PBEsol run on RbCrSnSe4 in P1, P1 order with 56% unlike pairs finished: atomic volume = 28.6 Å³ per atom
rev-vdW-DF2 run on Sb2TeSeS in C2/m finished: atomic volume = 28.0 Å³ per atom
HSE06 run on strontium aluminum tantalate in P4/mmm, started as P4/mmm (form 2) finished: atomic volume = 12.0 Å³ per atom
PBEsol run on hexagonal Laves phase PuOs2 finished: atomic volume = 17.3 Å³ per atom [expt.: PuOs2 (Fd-3m): volume 17.79 Å³/atom (diffraction)]